{"compound": "CoRuSi4", "space_group": "P4/mmm", "method": "PET-OMat-S (machine-learned potential)", "volume per atom [Å³ per atom]": 14.1}
{"compound": "Mg5HgSe2Te4", "space_group": "P3m1", "method": "GGA-PBEsol", "CBM effective mass [m_0]": 0.11}
{"compound": "In2Ga2AlSb5", "space_group": "Imm2", "system": "-1.5% biaxial strain in the (001) plane", "method": "GGA-PBE", "unit-cell edge length a [Å]": 4.455, "b [Å]": 22.22, "unit-cell edge length c [Å]": 6.465, "density ρ [g cm⁻³]": 5.213, "⟨d_NN⟩ [Å]": 2.715, "shortest Al nearest-neighbour distance [Å]": 2.687}
{"compound": "Li4SrSe2I2", "space_group": "P4/mmm", "method": "PET-OMat-S (machine-learned potential)", "volume per atom [Å³ per atom]": 28.7}
{"compound": "MoCoSi", "space_group": "Amm2", "system": "+1.5% uniaxial strain along [001]", "method": "PET-OMAD-S (machine-learned potential)", "volume per atom [Å³ per atom]": 12.1}
{"compound": "SnO", "space_group": "Pmn21", "method": "HSE06@PBE", "calculated E_gap [eV]": 2.16, "experiment": "SnO (P4/nmm): band gap 0.7 eV"}
{"compound": "Cd5Pt5Sr2", "space_group": "P-6m2", "method": "PET-OMat-S (machine-learned potential)", "volume per atom [Å³ per atom]": 21.8}
{"compound": "ordered ZnS0.5Se0.5", "space_group": "P3m1", "system": "P = 2 GPa", "method": "GGA-PBEsol", "volume per atom [Å³ per atom]": 20.3}
{"compound": "GaAlSc4N6", "space_group": "C2", "method": "GGA-PBE", "ΔH_f [eV atom⁻¹]": -1.39}
{"compound": "SnSSe", "system": "sheet, both in-plane lattice constants changed by -1%", "method": "GGA-PBEsol", "⟨d_NN⟩ [Å]": 2.616, "distance between the outermost atomic planes [Å]": 3.088, "shortest S nearest-neighbour distance [Å]": 2.585, "maximum first-shell S–neighbour separation r_max [Å]": 2.585}
{"compound": "CdHgS2", "space_group": "P-4m2", "method": "GGA-PBEsol", "volume per atom [Å³ per atom]": 25.2}
{"compound": "ReTiPb2O6", "space_group": "Fm-3m", "system": "fixed Ca2TiReO6 cell", "method": "GGA-PBE", "calculated E_gap [eV]": 0.00}
{"compound": "Fe", "space_group": "I4/mmm", "system": "(001) plane strained biaxially by +0.8%", "method": "r2SCAN meta-GGA", "N(E) within ~0.4 eV of E_F [states/eV per atom]": 1.105, "highest spin moment of any atom [μ_B]": 2.453, "total energy per atom referenced to zero strain [meV atom⁻¹]": 1.266, "mean in-plane normal stress in the tension-positive convention [GPa]": 2.249, "experiment": "unstrained Fe (fcc, Fm-3m): ordered moment 0.7 μB (for Fe, metastable fcc phase)"}
{"compound": "ZnMg3Si2O8", "space_group": "Pmc21", "method": "SevenNet-l3i5 (machine-learned potential)", "volume per atom [Å³ per atom]": 10.8}
{"compound": "ordered Sn0.5Ge0.5O2", "space_group": "Cmmm", "system": "(001) plane strained biaxially by +0.75%", "method": "HSE06@PBE", "calculated E_gap [eV]": 2.67}
{"compound": "Al3PAsSb", "space_group": "P3m1", "method": "PET-MAD-S 1.6 (machine-learned potential)", "shear modulus (VRH average) [GPa]": 35.94, "Hill-averaged Young's modulus [GPa]": 90.83, "C11 [GPa]": 114.4, "C12 [GPa]": 39.76, "C13 [GPa]": 33.58, "C33 [GPa]": 134.7}
{"compound": "BiTlS2", "space_group": "R-3m", "system": "+1.5% (0001) biaxial strain, out-of-plane dimension fixed", "method": "PET-OMat-S (machine-learned potential)", "remark": "without LO-TO splitting", "ω_max(Γ) [1/cm]": 228}
{"compound": "ZrWO5", "space_group": "Amm2", "method": "GGA-PBE", "density ρ [g cm⁻³]": 5.780, "⟨d_NN⟩ [Å]": 1.920, "unit-cell edge length a [Å]": 3.860, "b [Å]": 3.863, "unit-cell edge length c [Å]": 13.68, "average distance from the Zr site to its 5 nearest neighbors [Å]": 2.066}
{"compound": "Rb5SeCl3", "space_group": "P-62m", "method": "PBE+D3(BJ)", "CBM effective mass [m_0]": 0.48}
{"compound": "Ge4STe3", "space_group": "Pm", "method": "rev-vdW-DF2", "volume per atom [Å³ per atom]": 26.3}
{"compound": "ZrHfCN", "space_group": "P2/m", "system": "P2/m atomic arrangement with 25% mixed pairs", "method": "SevenNet-l3i5 (machine-learned potential)", "ΔH_f [eV atom⁻¹]": -1.40}
{"compound": "Zr3Si3N8", "space_group": "R3", "system": "uniaxially strained by +0.5% along [0001]", "method": "GGA-PBE", "directional harmonic mean hole mass ⟨1/m_h*⟩⁻¹ [m_0]": 1.972, "total energy per atom referenced to zero strain [meV atom⁻¹]": 0.273, "uniaxial tensile stress (negative in compression) [GPa]": 1.506}
{"compound": "fluorite TiO2", "space_group": "Fm-3m", "method": "GGA-PBE", "remark": "doubtful: it includes the strain energy of another functional's geometry", "total energy with respect to the Pbcn structure [meV atom⁻¹]": 271.4}
{"compound": "MoSnS4", "space_group": "Cm", "system": "uniaxially strained by +0.8% along [010]", "method": "PBE+D3(BJ)", "unit-cell edge length a [Å]": 11.38, "b [Å]": 3.382, "unit-cell edge length c [Å]": 6.239, "density ρ [g cm⁻³]": 4.823, "⟨d_NN⟩ [Å]": 2.440, "shortest Mo nearest-neighbour distance [Å]": 2.370}
{"compound": "ordered Sn0.125Si0.875C", "space_group": "Pm", "system": "(001) plane strained biaxially by +0.75%", "method": "GFN1-xTB (tight binding)", "directional harmonic mean hole mass ⟨1/m_h*⟩⁻¹ [m_0]": 1.166, "total energy per atom referenced to zero strain [meV atom⁻¹]": 1.898, "mean in-plane normal stress in the tension-positive convention [GPa]": 3.473}
{"compound": "VS2", "system": "sheet, in-plane uniaxial ε = +1.5%, ⊥ shortest lattice translation", "method": "RPBE", "vacuum work function [eV]": 5.79}
{"compound": "TlSr", "space_group": "Pm-3m", "system": "(001) plane strained biaxially by +2.4%", "method": "GGA-PBE", "volume per atom [Å³ per atom]": 36.2, "experiment": "unstrained TlSr (Pm-3m): volume 32.58 Å³/atom (diffraction)"}
{"compound": "Sn2GeSi", "space_group": "P-4m2", "method": "r2SCAN meta-GGA", "calculated lowest direct bandgap [eV]": 0.275}
{"compound": "AlRhMnTa", "space_group": "F-43m", "method": "GGA-PBE", "isotropic Poisson ratio (VRH)": 0.276, "polycrystalline longitudinal sound velocity [km s⁻¹]": 5.883, "polycrystalline shear wave velocity [km s⁻¹]": 3.271, "Debye temperature (elastic) [K]": 448.5}
{"compound": "AlB2-type YB2", "method": "GGA-PBEsol", "N(E) within ~0.2 eV of E_F [states/eV per atom]": 0.330, "average Fermi velocity [10⁵ m/s]": 6.013, "shear modulus (VRH average) [GPa]": 161.6, "Hill-averaged Young's modulus [GPa]": 369.8, "C11 [GPa]": 384.4, "C12 [GPa]": 46.71}
{"compound": "CSiO4", "space_group": "I-4", "method": "SCAN", "directional harmonic mean hole mass ⟨1/m_h*⟩⁻¹ [m_0]": 3.617}
{"compound": "NiPtCoW", "space_group": "Pmmm", "system": "(001) plane strained biaxially by +0.8%", "method": "GGA-PBEsol", "N(E) within ~0.2 eV of E_F [states/eV per atom]": 1.343, "average Fermi velocity [10⁵ m/s]": 2.210, "total energy per atom referenced to zero strain [meV atom⁻¹]": 2.059, "mean in-plane normal stress in the tension-positive convention [GPa]": 3.210}